Simulation summary

Crystal	Space group	System	observed	Method	Result
HfSi4C5	P3m1	-	-	DFT-r2SCAN	theoretical Eg (direct) 1.647 eV
BeCdO2	I-42d	at 3 GPa	-	QSGW	theoretical Eg (direct) 4.181 eV
BiCuSeO	P4/nmm	at 3 GPa	-	DFT-HSE06	theoretical Eg (direct) 1.594 eV
LaHI2	R3m	-	-	M08-SO	theoretical Eg (direct) 6.265 eV
Al2AsPSe6Te2	P1	-	-	DFT-HSE06	theoretical Eg (direct) 1.315 eV
BaBi2Se4	R-3m	on the lattice of BaBi2S4	-	HSE12	theoretical Eg (direct) 1.212 eV
SnGe5Se5Te	P3m1	at 0.5 GPa	-	DFT-HSE06	theoretical Eg (direct) 0.669 eV
Ga2AlP2As	I-4m2	-	-	DFT-HSE06	theoretical Eg (direct) 2.273 eV
HfSnPt2Se8	P2/m	-1.2% axial strain in the [100] direction	-	N12-SX	theoretical Eg (direct) 1.513 eV
WMo2S2Se4	Cm	-	-	GFN1-xTB (tight binding)	theoretical Eg (direct) 1.487 eV
HfTiN2O	I4mm	(110) plane strained biaxially by +1.6%	-	BLYP+U	theoretical Eg (direct) 1.692 eV
BaSr3Hf4O12	P4/mmm	-	-	DFT-HSE06	theoretical Eg (direct) 5.557 eV
Al5P3Sb2	R3m	(10-10) plane strained biaxially by -3%	-	DFT-HSE06	theoretical Eg (direct) 0.881 eV; strain-induced change in total energy 20.93 meV/atom; mean in-plane stress σ∥ (positive = tensile) -4.830 GPa
Al7As5Sb2	I-4m2	-	-	vdW-DF3-opt1	theoretical Eg (direct) 0.967 eV
Ga3AlPAs3	P3m1	(0001) plane strained biaxially by -2%	-	PBE0	theoretical Eg (direct) 2.623 eV
spinel CdGa2O4	Fd-3m	-	band gap 3.5 eV (powder, diffuse reflectance)	rev-vdW-DF2	theoretical Eg (direct) 1.618 eV
BaTiN2	P4/nmm	-	-	DFT-HSE06	theoretical Eg (direct) 1.935 eV
MgGa4As4Se	R3m	-	-	evGW0@r2SCAN	theoretical Eg (direct) 1.464 eV
delafossite ScCuO2	R-3m	-	optical gap 3.88 eV (3-layer polytype, powder, UV-vis absorption spectra)	DFT-r2SCAN	theoretical Eg (direct) 2.514 eV
KRhSe2	R3m	-	-	DFT-HSE06	theoretical Eg (direct) 1.995 eV
CsPbInCl6	P312	-2.4% uniaxial strain along [11-20]	-	DFT-HSE06	theoretical Eg (direct) 4.800 eV; strain-induced change in total energy 0.696 meV/atom; applied uniaxial stress (σ > 0 for tension) -0.238 GPa
Ag2ZnSiO4	Pc	+0.5% uniaxial strain along [001]	-	DFT-HSE06	theoretical Eg (direct) 2.306 eV; strain-induced change in total energy 0.081 meV/atom; applied uniaxial stress (σ > 0 for tension) 0.374 GPa
Ba2AgAs	Fm-3m	-	-	BEEF-vdW	theoretical Eg (direct) 0.600 eV
Sc2In2YN5	C2/m	-	-	HISS	theoretical Eg (direct) 3.167 eV